Compound	Space group	System	measured	Functional	Remark	Result
AgCuCdSnSe₄	#82	-	-	r2SCAN	-	unit cell dimension a 5.862 Å; unit cell dimension c 12.21 Å; theoretical density 5.688 g/cm^3; average nearest-neighbor distance 2.504 Å; Se–neighbour distance averaged over the 4 closest atoms 2.576 Å
SrRhZn	#187	-	-	vdW-DF	-	formation energy from the elements -0.52 eV/atom
NaYAs₂O₇	#5	-	-	SevenNet-l3i5 (machine-learned potential)	-	formation energy from the elements -1.96 eV/atom
ordered Ge₀.₆₂₅Si₀.₃₇₅	#160	-1.2% uniaxial strain along [11-20]	-	Tersoff (force field)	-	lowest optical-branch frequency at the BZ center (negative for an imaginary mode) 79.43 cm⁻¹
CsK2TlCl4	P2/m	+2.4% biaxial strain in the (001) plane	-	LDA	-	calculated energy band gap 3.75 eV
high-pressure clinoenstatite (MgSiO3)	C2/c	at 4 GPa	-	PBEsol	-	lowest optical-branch frequency at the BZ center (negative for an imaginary mode) 161.4 cm⁻¹
TaSnS3Te	P3m1	-	-	rVV10	-	mean density of states in a window of roughly ±0.2 eV centred on E_F 0.734 states/eV per atom
MgTiCuZn	#216	-	-	HSE06	-	formation energy from the elements -0.06 eV/atom
Mn₄Al₄SiGe₃	#107	-	-	PBEsol+DMFT	-	calculated energy band gap 0.00 eV
CaMgAsO4F	C2/c	-	-	BLYP	-	calculated energy band gap 4.48 eV
2H-SiC	-	+1.2% uniaxial strain along [1-100]	unstrained SiC (P63mc): volume 10.34 Å³/atom (diffraction)	r2SCAN	-	V/N 10.4 Å^3/atom
Ti2InAl	P4/mmm	-	-	PBEsol+DMFT	-	largest persistent d-electron local moment in the paramagnet 0.310 μB; largest instantaneous d-shell magnetic moment 1.666 μB; effective mass enhancement 1.334
V₃Mo₅	#123	at 12 GPa	-	r2SCAN+rVV10	doubtful: the average over energy may be far from the value at the Fermi level itself, and can even change the other way	mean density of states in a window of roughly ±0.2 eV centred on E_F 0.515 states/eV per atom
MgLa₂GaN	#123	-	-	HISS	-	calculated energy band gap 0.00 eV
Li₂InGaS₄	#82	at 8 GPa	-	PBEsol	-	V/N 18.3 Å^3/atom
NiPtAl₂	#123	+1.6% uniaxial strain along [001]	-	GAM	-	V/N 13.5 Å^3/atom
Rb₃AgBr₂	#139	-	-	PBEsol	-	direction-averaged hole mass m_h (harmonic mean) 0.821 m_0; VRH shear modulus G 5.54 GPa; polycrystalline Young's modulus (Hill) 14.32 GPa; elastic stiffness coefficient c11 18.50 GPa; elastic stiffness coefficient c12 12.62 GPa
SrPt₂	#227	-	band gap 0 eV (C15, a metal, no gap)	HSE12s	-	calculated energy band gap 0.00 eV
NaCd₂GaO₄	#121	-	-	PBEsol	-	V/N 14.6 Å^3/atom
Co₂PtPdSi₂	#99	+2.25% uniaxial strain along [110]	-	SCAN	-	mean density of states in a window of roughly ±0.2 eV centred on E_F 0.653 states/eV per atom
BeMg₃Se₄	#121	-	-	HSE06	-	calculated energy band gap 3.75 eV
AuLiCu₂	#123	-	-	HISS	-	lowest optical-branch frequency at the BZ center (negative for an imaginary mode) 125.6 cm⁻¹
CoPt	Pmma	-	-	r2SCAN	without LO-TO splitting	highest optical phonon frequency at Γ 230 cm⁻¹
PtAu	#129	-	-	SG4	-	formation energy from the elements 0.03 eV/atom